Computed values

DFT (LDA) predicts that the (100) surface of HfW (space group No. 65) (film 6.7 angstroms in thickness) has a calculated band gap of 0.00 eV.
DFT-PBE predicts that Nb substituting for Ti (site 1 of 3) in TaTi3Si4 (space group Pmmm) (1 in 12) has a density of states within about 0.4 eV of the Fermi level of 0.606 states/eV per atom.
DFT (r2SCAN) gives palladium (Pd) a lattice constant a of 3.918 Å, a density of 11.75 g/cm³, a mean distance to the nearest neighbour of 2.770 Å and a shortest distance between two atoms of 2.770 Å. Experimentally, it has a = 3.89 Å (cubic) and a density of 12 g/cm³ (near STP).
DFT-PBEsol predicts that the (001) surface of Ti$_2$MoSi$_6$ (space group No. 21) (film 19.4 angstroms in thickness) has a surface energy of 2.20 J/m².
DFT (LDA) predicts that ordered AlAs$_{0.75}$P$_{0.25}$ (space group No. 215) has a hole mass (harmonic mean over directions) of 0.246 m_e.
r²SCAN+SOC predicts that Nb on the Hf site (site 2 of 2) in ordered Hf$_{0.8}$Ti$_{0.2}$C (space group No. 12) (on 1 of 12 sublattice sites) has a density of states within about 0.4 eV of the Fermi level of 0.148 states/eV per atom.
DFT-PBE gives rock-salt gallium monophosphide (space group No. 225) a volume of 17.2 Å³ per atom. When GaP (F-43m) is measured, the volume is 20.24 Å³/atom (diffraction).
optB86b-vdW predicts that Sc on the Hf site in AlB2-type hafnium diboride (space group No. 191) (on 1 of 8 sublattice sites) (remark: doubtful: it includes the strain energy of another functional's geometry) has a substitution energy of 0.15 eV.